Simulation summary

delafossite CuLaO2 in R-3m, no. 166, under 8 GPa | CHGNet 0.3.0 (machine-learned potential) | average volume per atom: 17.1 Å^3/atom [measured: CuLaO2 (R-3m) at ambient pressure: volume 18.10 Å³/atom (diffraction)]
TiTaAg2 in P-6m2, on the lattice of TiTaCu2 | r2SCAN | c-axis resistivity–mean free path product: 11.59 10⁻¹⁶ Ω m²
CuPt2 in P-3m1, no. 164 | PBEsol | average volume per atom: 14.0 Å^3/atom
fcc Ir in Fm-3m, +6.75% shear strain between [001] and [110] | PBEsol | average nearest-neighbor distance: 2.644 angstrom | distance from iridium to the closest atom in its first coordination shell: 2.644 angstrom | longest Ir–neighbour distance in the first coordination sphere: 2.773 angstrom